Task: estimate the DFT-r2SCAN result for trigonal Ti6N2H (P-31m).
Answer: volume 12 Å³/atom

Task: estimate the DFT-r2SCAN result for a (001)-oriented orthorhombic CaDySi2 surface (Pmmn).
Answer: surface energy 0.6 J/m2

Task: estimate the r2SCAN+rVV10 result for Gd2GeCl2 (P-3m1).
Answer: exfoliation energy 13.6 meV/Å²

Q: What does DFT-r2SCAN give for tetragonal ErClF2 (P42/mnm)?
A: The density is 4.83 g/cm³ and the energy above competing phases is 59 meV/atom.

Q: What does DFT-PBE give for the (100) surface of Cs2Li5Pt10 (Amm2) (another cut)?
A: The surface energy is 0.6 J/m2.

Q: What does DFT-r2SCAN give for Li2SrMo2N4 (R-3m)?
A: The net moment is 0.0 μB/atom.

Q: What does r2SCAN+rVV10 give for the (10-14) surface of HgAl2O(BO3)2 (R32)?
A: The electron affinity by the slab's functional is 4.66 eV and the ionisation energy by the slab's functional is 7.71 eV.

Task: estimate the DFT-r2SCAN result for Cu5Ga3S7 (Cm) (no spin).
Answer: energy of formation -0.6 eV/atom

Q: What does vdW-DF3-opt2 give for NaAs4O6Cl (P6/mmm)?
A: The energy of formation is -1.4 eV/atom.

Task: estimate the DFT-r2SCAN result for B19 AuCd.
Answer: density 13.65 g/cm³, energy above competing phases -4 meV/atom, cohesive energy 2.46 eV/atom and states at Fermi level 0.25 per eV per atom
In experiments on AuCd (trigonal, P31m), the density is 14.02 g/cm³ (298 K, X-ray density, X-ray diffraction).

Task: estimate the DFT-r2SCAN result for the (11-20) surface of ScBeAlC2 (P3m1).
Answer: surface energy 2.6 J/m2

Q: What does DFT-r2SCAN give for monoclinic Pd2Pt3Ga (C2/m)?
A: The volume is 15 Å³/atom.

Q: What does ΔSCF r2SCAN with transition dipole from the orbitals give for 3C-SiC:NV⁻ (Ge cap, C back, strain (−2, −2, +1.6)%)?
A: The radiative lifetime is 29.8 ns.

Task: estimate the DFT-HSE06 result for rhombohedral BaHgO2 (R-3m).
Answer: calculated band gap 4.0 eV

Task: estimate the VASP (PBEsol) result for GaAs, doped with 10^17.05 cm⁻³ Zn, grown at 800 °C with anion share 0.15.
Answer: log10 of the holes per cm³ 17.15, log10 of the compensating charge per cm³ 12.13, log10 of the solubility per cm³ 20.26 and supersaturation -1.05 eV

Q: What does DFT-r2SCAN give for trigonal Pb3ZnGe5O14 (P321)?
A: The net moment is 0.0 μB/atom.

Q: What does DFT-r2SCAN give for BaSrTi2O6 (R3m)?
A: The density is 5.54 g/cm³, the energy above competing phases is 9 meV/atom and the cohesive energy is 6.43 eV/atom.

Q: What does DFT-r2SCAN give for W2B (I4/mcm)?
A: The volume is 12 Å³/atom.
Experimentally, W2B (I4/mcm) has a volume of 12.26 Å³/atom (diffraction).

Q: What does VASP (PBEsol, Makov-Payne) give for a vacancy on a four-coordinated site in Y2O3 for Δμ(O) = −4.5 eV?
A: The relaxation energy of the first electron is 0.827 eV, the optical depth of the first electron is 2.92 eV and the binding energy is 0.000 eV.

Task: estimate the DFT-r2SCAN result for orthorhombic Cs4Mo3O10(OH)2 (Fdd2).
Answer: net moment 0.0 μB/atom

Q: What does DFT-r2SCAN give for hexagonal Ba3Te2O9 (P63/mmc)?
A: The energy of formation is -2.1 eV/atom.

Task: estimate the DFT-PBEsol result for rhombohedral NaCaSb3O9 (R-3).
Answer: volume 13 Å³/atom

Task: estimate the r2SCAN+rVV10 result for rhombohedral Ta2SeS2 (R3m).
Answer: volume 18 Å³/atom

Q: What does DFT-r2SCAN give for ThRhP (P63/mmc)?
A: The volume is 20 Å³/atom.